DFT results

We ran r2SCANh on TlMg16Ga7P8N32 [Cm] and found that its calculated band gap with SOC is 3.42 eV, its mass per unit volume is 4.17 g/cc and its E_compound − E_competing phases is 65 meV/atom. When wurtzite BP [P63mc] is calculated with DFT (r2SCAN), the mean atomic volume is 11.7 A^3/atom. In experiments on BP (F-43m), the volume is 11.77 Å³/atom (diffraction). When NaGdCl4 [P-1] is calculated with an estimate of Ce³⁺'s light (r2SCAN+U ΔSCF and a learned potential's force constants, scaled to measurement), the estimated photon energy of 5d → 4f emission from trivalent cerium is 3.58 eV. When a F interstitial defect in α-SrSiO3 is calculated with DFT (r2SCAN), the binding energy E_b of one inserted F atom is 0.80 eV, the ΔV on adding one F atom is 9.0 Å³ and the Δμ_tot of the cell upon incorporation of a single F atom is 1 μB.